Simulation summary

r²SCAN gives Al2Sc2InGa2N7 [Imm2, orthorhombic] an energy of formation of -0.94 eV/atom.

r²SCAN gives CsAuSe [Cmcm] a computed smallest direct gap of 2.294 eV.

GGA-PBE predicts that RuNiAl2 [P4/mmm, tetragonal] (uniaxial [001] strain of -0.8%) has a lattice constant a of 3.010 Å, a lattice constant c of 5.675 Å, a density of 6.903 g/cm³, a mean distance to the nearest neighbour of 2.558 Å, a shortest distance from Ru to its first shell of neighbours of 2.558 Å and a longest distance from Ru to its first shell of neighbours of 3.010 Å.

Measurements on CrSi2 (P6422) find a Debye temperature of 793 K (single crystal, from elastic constants, from the single-crystal elastic constants of Nakamura). MACE-MPA-0 (machine-learned potential) predicts that hexagonal chromium disilicide has an elastic Debye temperature of 757.8 K.

LDA gives gamma-TiCu ((001) plane strained biaxially by +2.25%) a density of states within about 0.2 eV of the Fermi level of 0.617 states/eV per atom, a mean Fermi velocity of 3.755 10⁵ m/s, an energy relative to the unstrained cell of 8.388 meV/atom and a mean in-plane stress, positive in tension of 4.463 GPa.

TPSS predicts that La2CdTiO6 [Fm-3m, cubic] has a computed band gap of 2.01 eV.

GGA-PBEsol gives Zr2CN [Pnnm, orthorhombic] a volume of 12.3 Å³/atom.

revPBE gives Mn4GaAlB4 [C2/m, monoclinic] ((010) plane strained biaxially by +1.5%) a net moment of 0.19 μB/atom.

PBE+D3(BJ) gives In4GaSb5 [R3m] (remark: doubtful) a density of states within about 0.2 eV of the Fermi level of 0.031 states/eV per atom.

PBEsol+D3 predicts that spinel zinc indate has a shear modulus (Hill average) of 59.38 GPa, a Young's modulus (Hill average) of 158.0 GPa, an elastic constant C11 of 218.4 GPa, an elastic constant C12 of 123.7 GPa and an elastic constant C44 of 69.08 GPa.

GGA-PBE predicts that Sc5AlN6 [C2/m, monoclinic] (remark: doubtful: the gap is so narrow that the bands may be inverted) has a hole mass (harmonic mean over directions) of 0.336 m_e.

GGA-PBE gives KTaO3 [Pm-3m] (+2% biaxial strain in the (001) plane) a lowest optical phonon at the zone centre (negative if imaginary) of -211.8 cm⁻¹.

HSE06@PBE predicts that CaCdBr4 [P2/m] has a computed smallest direct gap of 4.135 eV.

Experimentally, RbLaTa2O7 (P4/mmm) has an optical gap of 3.88 eV (roughly, at an unstated temperature, from a Tauc plot, on a powder). HSE06@PBE gives Dion–Jacobson rubidium lanthanum tantalate a computed band gap of 4.11 eV.

rSCAN predicts that ScFeAl2O6 [P-3m1] (remark: not the ground state) has a computed band gap of 1.21 eV.

PET-OMat-S (machine-learned potential) gives ZnCdSi2O6 [Cm, monoclinic] ((010) plane strained biaxially by +1.5%) an energy relative to the unstrained cell of 4.943 meV/atom and a mean in-plane stress, positive in tension of 5.149 GPa.